DFT results

BaOsGeO₆ [P312], +1.2% shear strain between [1-100] and [11-20]
functional: SCAN0
computed smallest direct gap: 2.682 eV

ordered PbS₀.₄Te₀.₆ [R3̄m]
functional: HSE
computed smallest direct gap: 1.095 eV

Mg₂Hg₅S₅Se₂ [Cm]
functional: r²SCAN
computed smallest direct gap: 0.395 eV

Tl2SCl4Br2 [I4/mmm], on the lattice of Tl2SeCl4Br2
functional: HSE03
computed smallest direct gap: 2.729 eV

potassium lead bromide KPbBr₃ [R3̄c]
functional: HSE
computed smallest direct gap: 3.020 eV

Ge₂N₂O [Cmc2₁], -1.5% uniaxial strain along [100]
functional: HSE
computed smallest direct gap: 4.729 eV
energy relative to the unstrained cell: 1.876 meV/atom
uniaxial stress, positive in tension: -2.699 GPa

C₈H₇BrO₂Ru [P1̄]
functional: r2SCAN+rVV10
computed smallest direct gap: 2.776 eV

SiO₂ [I4₁/amd]
functional: GGA-PBEsol
computed smallest direct gap: 5.761 eV
lab value: SiO2 (P42/mnm): optical gap = 8.75 eV (single crystal, 290 K, optical absorption threshold)